DFT results

Formula  Symmetry  System  Theory  Remark  Result  lab value
Al3Pt2  P-3m1  at 16 GPa  MEAM (force field)  -  volume per atom 15 A^3/atom  -
tetragonal TiBaO3  P4mm  -  rigid-ion Morse (force field)  doubtful  volume per atom 13 A^3/atom  volume = 12.85 Å³/atom (diffraction)
PbRuBa2O6  P4/mmm  -  vdW-DF-C09  -  total magnetic moment per atom 0.3 μB per atom  -
SiGe  P3m1  -1.5% uniaxial strain along [1-100], other dimensions held  PET-OMAD-S (machine-learned potential)  without LO-TO splitting  highest phonon wavenumber at q = 0 (without LO–TO splitting) 465 cm^-1  Si0.5Ge0.5 (diamond-type random alloy, Fd-3m): highest zone-centre phonon = 490 cm⁻¹ (film, 300 K, Raman scattering)
NbTaO5  Pmc2_1  -  PBEsol  -  lattice parameter a 3.558 Å; lattice constant b 5.683 Å; c-axis lattice parameter 11.97 Å; calculated density 4.854 g cm⁻³; mean distance to the closest neighbouring atom 1.855 Å; shortest Ta–neighbor distance in the first coordination shell 1.815 Å  -
NiTaSi  F-43m  -  WC  -  volume per atom 15 A^3/atom  -
GaCo4AuS8  F-43m  -  PET-OMat-S (machine-learned potential)  -  K_0 108 GPa  -
WZrSeTe3  P3m1  -1.5% uniaxial strain along [1-100]  rev-vdW-DF2  -  lattice parameter a 3.620 Å; c-axis lattice parameter 13.81 Å; calculated density 7.725 g cm⁻³; mean distance to the closest neighbouring atom 2.744 Å; shortest Te–neighbor distance in the first coordination shell 2.747 Å; longest Te bond length in the first coordination shell 2.931 Å  -
CoTiSi  Pnma  -1.5% uniaxial strain along [010]  PBE  -  theoretical E_gap 0.0 eV  -
CaSrO2  R-3m  -  r2SCAN  without LO-TO splitting  highest phonon wavenumber at q = 0 (without LO–TO splitting) 457 cm^-1  -
SrCo2ZrO6  P4/mmm  -  revTPSS  doubtful  N(E) within ~0.2 eV of E_F 0.165 states/eV per atom  -
NiAs  Cmc21  -  vdW-DF2  doubtful  theoretical E_gap 0.0 eV  NiAs (niccolite, P63/mmc): band gap = 0 eV (metallic, no gap)
Ru  Fm-3m  -  r2SCAN  -  K_0 332 GPa  Ru (phase not stated): bulk modulus = 314.7 GPa (single crystal, 73 K, Reuss value from single-crystal elastic constants)
ZrHfAl4C5  R3m  +3% biaxial strain in the (0001) plane  optB88-vdW  -  N(E) within ~0.4 eV of E_F 0.157 states/eV per atom  -
SiC3  P-6m2  -  PET-OMat-S+D3(BJ) (machine-learned potential)  -  volume per atom 12 A^3/atom  -
WMoO6  Pmm2  -  SevenNet-0 (machine-learned potential)  without LO-TO splitting  highest phonon wavenumber at q = 0 (without LO–TO splitting) 845 cm^-1  -
AlMn2C2  Cmmm  -  MACE-MPA-0 (machine-learned potential)  doubtful: it relaxed to a cell whose proportions differ from the given one's by over 8%; without LO-TO splitting  highest phonon wavenumber at q = 0 (without LO–TO splitting) 486 cm^-1  -
Pb3S2Te  I4/mmm  -  LDA  -  E_form -0.5 eV/atom  -
WC-type HfN  -  -  PBEsol  -  isotropic aggregate V_P 5.792 km/s; v_t (polycrystal) 3.315 km/s; θ_D^el 483.8 K  HfN (B1, Fm-3m): Debye temperature = 421 K (calorimetric, computed per mole of metal atoms only, low-temperature specific heat)
FeAgO2  Cmcm  +1% uniaxial strain along [100]  r2SCAN+rVV10  -  maximum spin magnetic moment on a single atom 3.899 Bohr magnetons  -
MgZnNF  P-6m2  -  SevenNet-0 (machine-learned potential)  -  stiffness matrix element C44 47.48 GPa  -
Al3Zr3C5  P6_3/mmc  -4.5% biaxial strain in the (10-10) plane, other dimensions held  PET-OMat-S (machine-learned potential)  -  E_strain 80.35 meV per atom; average in-plane stress (tensile positive) -25.75 GPa  -
PdNi3Ge2Si2  Pm  +2.4% biaxial strain in the (100) plane, other dimensions held  LDA  -  N(E) within ~0.2 eV of E_F 0.304 states/eV per atom; average in-plane stress (tensile positive) 7.702 GPa  -
Ti3N2O3  Cm  +1% biaxial strain in the (010) plane  r2SCAN  -  hole eff. mass (directional harmonic avg.) 1.015 m_0; E_strain 1.972 meV per atom; average in-plane stress (tensile positive) 3.014 GPa  -
ZnCuMg2O4  P4/mmm  on the lattice of Mg2CdZnO4  PBEsol  -  N(E) within ~0.2 eV of E_F 0.202 states/eV per atom; maximum spin magnetic moment on a single atom 0.000 Bohr magnetons  -
HfSnSi2O8  Pmmm  -  SevenNet-0 (machine-learned potential)  -  E_form -2.4 eV/atom  -
Ni3Ag3Sn2  Pm  -  PBEsol  -  E_form 0.1 eV/atom  -
LiSbS2  R-3m  -  PBEsol+D3  -  volume per atom 20 A^3/atom  -
MgSnN2  R3m  -  PBEsol  -  K_0 122 GPa  -
chalcopyrite BeSiN2  -  -  PBE  -  E_form -1.2 eV/atom  -
CdI2-type MgBr2  P-3m1  +1% biaxial strain in the (0001) plane  PBE+D3(BJ)  -  lowest optical phonon frequency at Γ (imaginary shown as negative) 93.61 cm^-1; ε_∞ (isotropic average) 3.411; direction-averaged n(0) 1.847  -
ZnI2  P4_2/nmc  -  r2SCAN+D3(BJ)  -  K_0 16 GPa  -